{"formula": "LiC", "sg": "Immm", "case": "+4.5% biaxial strain parallel to (001)", "xc": "HSE06@PBE", "theoretical band-gap energy [eV]": 4.7}
{"formula": "V2SbTe", "sg": "P-6m2", "case": "on the lattice of Cr2SbTe", "xc": "LDA", "theoretical band-gap energy [eV]": 0.0}
{"formula": "CsAlO2", "sg": "Fd-3m", "xc": "HSE06", "theoretical band-gap energy [eV]": 6.2}
{"formula": "NiCuAl4", "sg": "Cmmm", "case": "fixed PtCuAl4 cell", "xc": "PBE", "theoretical band-gap energy [eV]": 0.0}
{"formula": "LiNb2O5", "sg": "Pnma", "case": "on the lattice of LiV2O5", "xc": "HSEsol", "remark": "doubtful: a missing or small moment may come from starting with too little spin, or none", "theoretical band-gap energy [eV]": 0.0}
{"formula": "WMoO6", "sg": "P21/c", "xc": "PBE0@PBE", "theoretical band-gap energy [eV]": 2.4}
{"formula": "Nb3VC2", "sg": "P3m1", "case": "+3.6% shear strain between [0001] and [11-20]", "xc": "WC", "theoretical band-gap energy [eV]": 0.0}
{"formula": "ZnAl2O4 spinel", "case": "-2.4% [001] uniaxial strain", "xc": "LDA", "theoretical band-gap energy [eV]": 3.8}
{"formula": "m-HfO2", "case": "-4.5% biaxial strain parallel to (010)", "xc": "HSE06", "theoretical band-gap energy [eV]": 5.6, "expt.": "unstrained HfO2 (monoclinic, P21/c): band gap 5.8 eV"}
{"formula": "PbCdS2", "sg": "Cm", "case": "P = 1.5 GPa", "xc": "LAK", "theoretical band-gap energy [eV]": 0.2}
{"formula": "InGaS2", "sg": "P-3m1", "xc": "HSE06@PBE", "theoretical band-gap energy [eV]": 1.8}
{"formula": "MnSnN2", "sg": "P3m1", "case": "+1.5% equibiaxial strain in (0001), other strain components zero", "xc": "LDA", "theoretical band-gap energy [eV]": 0.0}
{"formula": "Ni2CuPb", "sg": "P3m1", "xc": "r2SCAN", "theoretical band-gap energy [eV]": 0.0}
{"formula": "CoCu", "sg": "Pm-3m", "case": "P = 10 GPa", "xc": "PBEsol", "theoretical band-gap energy [eV]": 0.0}
{"formula": "MoTiTe4", "sg": "P-3m1", "xc": "PBE", "theoretical band-gap energy [eV]": 0.0}
{"formula": "Hf4Co7Ge6", "sg": "Im-3m", "case": "+2.4% biaxial strain parallel to (110)", "xc": "r2SCAN", "theoretical band-gap energy [eV]": 0.0}
{"formula": "NaLiTe2", "sg": "P63/mmc", "case": "-0.75% biaxial strain parallel to (0001)", "xc": "PBE", "theoretical band-gap energy [eV]": 0.0}
{"formula": "cubic CsCdCl3", "case": "+3% equibiaxial strain in (001), other strain components zero", "xc": "r2SCAN+D3(BJ)", "theoretical band-gap energy [eV]": 2.3, "expt.": "unstrained CsCdCl3 (P63/mmc): optical gap 4.75 eV (optical absorption)"}
{"formula": "HfSi2O6", "sg": "C222", "case": "at 2 GPa", "xc": "HSE06@PBE", "theoretical band-gap energy [eV]": 6.7}
{"formula": "Sn3GeS8", "sg": "P2/m", "case": "fixed Sn3GeSe8 cell", "xc": "HSE06", "theoretical band-gap energy [eV]": 1.5}
{"formula": "wurtzite AlAs", "sg": "P63mc", "xc": "WC", "theoretical band-gap energy [eV]": 1.7, "expt.": "AlAs (F-43m): band gap 2.17 eV (298 K)"}
{"formula": "Mg2TlAlCl8", "sg": "Cmmm", "case": "P = 0.5 GPa", "xc": "PBE+D3", "theoretical band-gap energy [eV]": 1.8}
{"formula": "Cu2GaInSe4", "sg": "I-4", "xc": "PBE", "theoretical band-gap energy [eV]": 0.0}
{"formula": "Hf3ZrO8", "sg": "P1", "case": "+1.5% biaxial strain in the (001) plane", "xc": "GW (G0W0 from PBE)", "theoretical band-gap energy [eV]": 5.6}